CuAl2-type iron digermanide, external pressure of 9 GPa by LAK → calculated band gap 0.00 eV; vs expt.: FeGe2 (I4/mcm) at ambient pressure: band gap 0 eV (metallic, no gap)
WMo2 in P-1, -3% biaxial strain in the (010) plane by MVS → calculated band gap 0.00 eV
In5GaP4Bi2 in No. 156 by hybrid DFT (HSE06) → calculated band gap 0.00 eV
Ca2ZnAs2 in No. 36 by DD-r2SCANH → calculated band gap 1.77 eV
Lu2CuAl3 in No. 8 by DFT (LDA) → calculated band gap 0.00 eV
Cd2SiSeS3 in P1 by hybrid DFT (HSE06) → calculated band gap 2.80 eV
bismuth stannate in No. 12, external pressure of 12 GPa by GW (G0W0@r2SCAN) → calculated band gap 2.79 eV; vs expt.: Bi2Sn2O7 (phase not stated) at ambient pressure: optical gap 2.79 eV (powder, direct-transition Tauc plot, UV-vis diffuse reflectance)
Ga3AlSb2As2 in Amm2 by r2SCANh → calculated band gap 0.84 eV
zircon-type lutetium phosphate by B3PW91 → calculated band gap 8.29 eV; vs expt.: band gap 8.27 eV (approximate value)
wurtzite zinc telluride, +1.5% strain applied along the [0001] axis by hybrid DFT (HSE06) → calculated band gap 2.16 eV; vs expt.: ZnTe (P63mc): band gap 2.3 eV (nanostructure, micro-photoluminescence of single nanowires at room temperature)
MgCdPbSiPAs3 in No. 1 by LAK → calculated band gap 0.64 eV
LiAgIn2Se3Te in No. 1 by DFT (PBEsol) → calculated band gap 0.72 eV
AgIn2PSe2 in No. 119, +1% (001) biaxial strain, out-of-plane dimension fixed by hybrid DFT (HSE06) → calculated band gap 0.80 eV
Tl2HSBr in No. 11, -2% strain applied along the [100] axis by hybrid DFT (HSE06) → calculated band gap 2.41 eV
Hg3Zn4Te7 in No. 119 by PBEsol+D3 → calculated band gap 0.43 eV
LaThSe4Cl4 in C2 by rev-vdW-DF2 → calculated band gap 0.00 eV
InMoO4F in C2/m, -1.5% uniaxial strain along [001] by DFT (r2SCAN) → calculated band gap 4.40 eV
Mg3CdS4 in No. 215 by DFT (PBEsol) → calculated band gap 2.62 eV
2H-barium nickelate, +3% biaxial strain parallel to (0001) by DFT (PBEsol) → calculated band gap 1.16 eV
W2IrNi in No. 25, -1.5% strain applied along the [100] axis by r2SCAN+SOC → calculated band gap 0.00 eV
ZrNiSi in Pnma, on the lattice of ZrPtSi by DFT (LDA) → calculated band gap 0.00 eV
Tl2HSeBr in No. 11, -1.2% biaxial strain parallel to (001) by r2SCAN+rVV10 → calculated band gap 1.81 eV
HfTiSe2Te2 in P-3m1, +0.5% uniaxial strain along [11-20] by HSE06+D3(BJ) → calculated band gap 0.00 eV
cubic CaHfF6 by hybrid DFT (HSE06) → calculated band gap 9.50 eV
ScRh2PtB in No. 123 by DFT (LDA) → calculated band gap 0.00 eV
GaSbAs2 in No. 166 by LDA+SOC → calculated band gap 0.00 eV
KNa2Sb in No. 225, -0.8% biaxial strain parallel to (001) by DFT (LDA) → calculated band gap 0.96 eV; vs expt.: KNa2Sb (cubic, Fm-3m): band gap 1.0 eV (p-type photocathode)
Ag2CaPbBr6 in No. 146 by hybrid DFT (HSE06) → calculated band gap 3.72 eV
Pb3SeO4I2 in No. 38 by hybrid DFT (HSE06) → calculated band gap 2.16 eV
CsBi2F7 in No. 65 by DFT (r2SCAN) → calculated band gap 4.19 eV
LaAgMg4In in No. 123 by DFT (PBEsol) → calculated band gap 0.00 eV
Ba2AuP in No. 225 by hybrid DFT (HSE06) → calculated band gap 1.05 eV